First-principles data

compound  symmetry  system  method  V/N [Å^3/atom]  experiment
AlGaNAs  Pmm2  -  DFT (PBEsol)  16.0  -
Eu2CoMoO6  Immm  -  PBE+U  12.7  -
MoSi3C4  P3m1  -  GFN1-xTB (tight binding)  12.0  -
lithium nickelate (LiNiO2)  P4/mmm  -0.75% biaxial strain in the (110) plane  SevenNet-0 (machine-learned potential)  8.4  -
half-Heusler YNiSb  -  -  DFT (PBE)  21.5  volume = 20.96 Å³/atom (diffraction)
ordered BaZr0.5Ti0.5O3  Fm-3m  -2% biaxial strain in the (001) plane  rigid-ion Morse (force field)  13.4  -
MgZnTe2  R3m  at 0.5 GPa  DFT (PBEsol)  30.3  -
delafossite CuInO2  R-3m  +0.8% biaxial strain in the (10-10) plane  PET-MAD-S 1.6 (machine-learned potential)  13.8  unstrained CuInO2 (R-3m): volume = 13.60 Å³/atom (diffraction)
PtPdZn2  Pmmm  +2% biaxial strain in the (001) plane  PET-OMAD-S (machine-learned potential)  14.2  -
Sc4In3N7  C2/m  +1% uniaxial strain along [010]  DFT (PBE)  12.2  -
FeTi2S2Se2  C2/m  at 20 GPa  DFT (PBEsol)  13.7  -
ordered HgTe0.75Se0.25  P-43m  +1.6% uniaxial strain along [110]  Stillinger-Weber (force field)  32.4  -
InBPAs  Pmm2  -  r2SCAN meta-GGA  19.0  -
ScVNi2  P4/mmm  -  DFT (PBEsol)  13.6  -
YSc2GaN4  P2/m  -  DFT (PBE)  12.1  -
LiGdOS  P4/nmm  +1% biaxial strain in the (001) plane  DFT (PBE)  16.4  -